{"formula": "zirconium cobalt silicide Zr₃Co₄Si₄", "sg": "Immm, #71", "xc": "DFT-r2SCAN", "maximum magnetic moment on an individual atom [Bohr magnetons]": 0.99, "magnetic polarization J [T]": 0.00, "spin polarization ratio at the Fermi energy (absolute value) [%]": 0.00, "energy by which FM order is favored over the best competing order [meV per magnetic atom]": -20}
{"formula": "vanadium sulfide V₃S", "sg": "I-42m, #121", "xc": "DFT-r2SCAN", "atomic volume [Å³/atom]": 12.5, "experimental value": "volume 12.86 Å³/atom (diffraction)"}
{"formula": "Heusler Fe₂TiGa", "case": "double counting: fixed, kelvin: 600", "xc": "r2SCAN+DMFT at 600 K with a fixed double counting, paramagnetic", "energy gap from paramagnetic DMFT [eV]": 0.0}
{"formula": "strontium lutetium hafnium sulfide SrLu₂HfS₆", "sg": "C2/m, #12", "xc": "r2SCAN+rVV10", "atomic volume [Å³/atom]": 24.2}